[WC] rock-salt AgI, S dopant on an I site, S doping level: 25%: computed gap between filled and empty levels = 0.000 eV
[DFT (PBEsol)] lithium zirconium oxide (Li₄ZrO₄) (#63), N dopant on an O site (site 1 of 2), N doping level: 12.5%: computed widest gap near the Fermi level = 2.996 eV, computed gap between filled and empty levels = 0.328 eV
[DFT (PBEsol)] hafnium zirconium titanium nitride (Hf₂ZrTi₄N₇) (#107): lattice constant a = 3.088 Å, lattice constant c = 30.48 Å
[PBE0] TiF₂Cl₂ (#65): computed band gap = 3.28 eV
[DFT (PBE)] La-Y-Al compound LaY₃Al₈ (#115), neutral Y vacancy defect (next to 12 Al and 4 Y), relative to the pure elements, supercell of 24 atoms: formation energy = 2.19 eV
[r2SCAN+D4] Mg-Cu-Al compound MgCuAl₂, thin film exposing the (001) face, t ≈ 11 Å, outermost Al atoms replaced with Ga: computed band gap = 0.00 eV
[DFT (PBEsol)] Ga2PAs (R3m), neutral Ga-on-As antisite (site 2 of 2), 32-atom cell: computed widest gap near the Fermi level = 0.267 eV, computed gap between filled and empty levels = 0.000 eV [experimental value: undoped Ga2PAs (alloy, F-43m): band gap = 2.0 eV (300 K)]
[rSCAN] magnesium phosphide (Mg₃P₂) (#224): hole mass (harmonic mean over directions) = 0.666 m_e
[DFT (PBE)] TlCsClBr (#99): lattice constant a = 4.855 Å, lattice constant c = 7.305 Å, density = 4.364 g/cm³, mean distance to the nearest neighbour = 3.210 Å, shortest distance between two atoms = 2.967 Å
[DFT (PBEsol)] ScInN2 (P4/mmm), (110) surface, 9.1 Å film (remark: doubtful: the gap is so narrow that the bands may be crossed or inverted): computed smallest direct gap = 0.629 eV
[DFT (PBE)] SnGe (I-4m2): volume = 30.0 Å³ per atom
[DFT (PBE)] Mg-Al compound MgAl₂ (#65), (010) facet, 18.9 Å thick layer: work function = 3.82 eV
[DFT (PBE)] cesium scandium bromide (CsScBr₃) (#221): volume = 32.9 Å³ per atom
[DFT (PBEsol)] (112̄0) TiMnAsSb surface (#156), 3.7 Å thick layer: density of states within about 0.2 eV of the Fermi level = 0.470 states/eV per atom, spin polarisation near the Fermi level = -9.35 %, largest spin moment on one atom = 3.762 μB
[DFT (PBEsol)] platinum nickel silicide (PtNiSi) (#216), (110) facet, 3.9 Å thick layer: surface energy = 1.82 J/m²
[r2SCAN+D3(BJ)] skippenite (Bi2Se2Te) (R-3m), sheet, 1 layer: ionization potential = 6.16 eV